Computed values

Formula, Symmetry, Method, Average volume per atom [Å^3/atom], experiment
Rb4NaNp3O12, "Im-3m, cubic", r²SCAN, 16.2, -
V6CoPt, "Pm-3, cubic", r²SCAN, 13.1, -
C6H13HgNO2Se, "P21, monoclinic", r2SCAN+rVV10, 10.3, "volume = 11.13 Å³/atom (293 K, diffraction)"
Lu3SCl7, P3m1, r2SCAN+rVV10, 27.2, -
Na4Ac3ScS8, "R-3m, rhombohedral", r2SCAN+rVV10, 25.2, -
Ta2GeB, "P63/mmc, hexagonal", r²SCAN, 14.7, -
BaRh, "Cmcm, orthorhombic", r²SCAN, 30.4, -
Li3VF6, C2/c, r2SCAN+U, 10.2, volume = 10.46 Å³/atom (diffraction)